Task: estimate the r2SCAN result for Fe2In3S8Sc in R-3m (biaxial ε_∥ = +1.5%, (0001) plane).
Answer: calculated E_g 0.00 eV

Q: What does rSCAN give for HfO4Sn in P4/mmm (pressure: 4 GPa)?
A: The calculated E_g is 1.55 eV.

Task: estimate the PBE result for Cd4SSe3 in Cm.
Answer: calculated E_g 0.61 eV

Q: What does HSE06@PBE give for GeSi3O8 in C2 (+1% biaxial strain in the (100) plane)?
A: The calculated E_g is 6.92 eV.

Task: estimate the r2SCAN result for Al3Co in Pm-3m (uniaxially strained by +3% along [111], zero transverse strain).
Answer: calculated E_g 0.00 eV

Measurements on unstrained InSb (sphalerite, F-43m) find a band gap of 0.17 eV (300 K, direct).
Q: What does HSE06 give for indium antimonide-I (biaxial ε_∥ = -1%, (111) plane)?
A: The calculated E_g is 0.00 eV.

As measured, ZnS (P63mc) has a band gap of 3.85 eV (4H).
Task: estimate the PBE+D3(BJ) result for 4H-zinc sulfide in P6_3mc (relaxed from P63mc).
Answer: calculated E_g 2.41 eV

Task: estimate the rev-vdW-DF2 result for C3PbSi3Sn in P3m1 (uniaxially strained by +3% along [11-20], zero transverse strain).
Answer: calculated E_g 0.00 eV

Task: estimate the revPBE+D3 result for AlAsGaN in P3m1 (biaxial ε_∥ = -1%, (0001) plane).
Answer: calculated E_g 0.00 eV

Q: What does PBE0 give for Al2AsSb in P3m1?
A: The calculated E_g is 1.71 eV.

Q: What does AM05 give for BaO6PbTi2 in Fm-3m (pressure: 16 GPa)?
A: The calculated E_g is 1.78 eV.

Task: estimate the HSE06 result for scheelite-type potassium pertechnetate in I4_1/a (pressure: 6 GPa).
Answer: calculated E_g 4.55 eV

Q: What does GW (G₀W₀@PBE) give for In2N3Y in Immm?
A: The calculated E_g is 0.68 eV.

Task: estimate the HSE06@PBE result for Si3Sn in P-4m2 (biaxial ε_∥ = +1.6%, (001) plane).
Answer: calculated E_g 0.92 eV

Task: estimate the GW (G₀W₀@PBEsol) result for PtS4Sn in P-3m1.
Answer: calculated E_g 1.14 eV

Q: What does GLLB-SC give for a 2D sheet of lead chloride (biaxially strained in plane by +1.5%)?
A: The calculated E_g is 5.32 eV.

In experiments on ZnS0.5Te0.5 (alloy) at ambient pressure, the band gap is 2.36 eV.
Q: What does HSE06@PBE give for Zn2STe in P3m1 (at 0.5 GPa)?
A: The calculated E_g is 1.03 eV.

Experimentally, AgGaTe2 (chalcopyrite, I-42d) has a band gap of 1.32 eV (300 K).
Q: What does PBEsol give for silver gallium telluride in Pmn2_1?
A: The calculated E_g is 0.00 eV.

Measurements on CdTe (P63mc) find a band gap of 1.47 eV (film, UV-Vis absorption).
Task: estimate the PBE result for wurtzite cadmium telluride in P6_3mc.
Answer: calculated E_g 0.59 eV

Measurements on Mg0.25Zn0.75O (alloy, wurtzite, P63mc) find a band gap of 3.8 eV (film, 300 K, optical absorption).
Q: What does PBE+D4 give for MgZn3O4 in P-43m (+3% uniaxial strain along [001])?
A: The calculated E_g is 1.19 eV.

Q: What does LAK give for Hf3N4O6Ti3 in Cm?
A: The calculated E_g is 2.46 eV.

Q: What does GLLB-SC give for Ge3N8Si3 in Cc (biaxial ε_∥ = +2%, (001) plane)?
A: The calculated E_g is 4.48 eV.

Task: estimate the PBE0@PBE result for CdS3Zn2 in I-4m2 (biaxial ε_∥ = +2%, (001) plane).
Answer: calculated E_g 3.23 eV

Q: What does PBE give for Hf2LaO8Ta in I-4?
A: The calculated E_g is 4.01 eV.

Task: estimate the PBE result for O6Pb2SnTi in Fm-3m.
Answer: calculated E_g 2.65 eV

Q: What does PBE0 give for HfNbO4 in C2/m?
A: The calculated E_g is 1.89 eV.

Q: What does GW (G₀W₀@PBE) give for BaTe2 in I4/mcm?
A: The calculated E_g is 0.97 eV.

Q: What does HSEsol give for BiO6Pb2Ta in Fm-3m?
A: The calculated E_g is 1.47 eV.

Task: estimate the rVV10 result for Br2PPbSc in P-6m2.
Answer: calculated E_g 0.96 eV

As measured, ZnO (F-43m) has a band gap of 3.27 eV (zinc blende).
Task: estimate the PBE0 result for ZnO in F-43m.
Answer: calculated E_g 3.07 eV

Task: estimate the HSE06@PBE result for Y2Se3 in R-3m.
Answer: calculated E_g 2.41 eV

Q: What does r2SCAN give for C3Ge5Si2 in Cm (pressure: 4 GPa)?
A: The calculated E_g is 0.00 eV.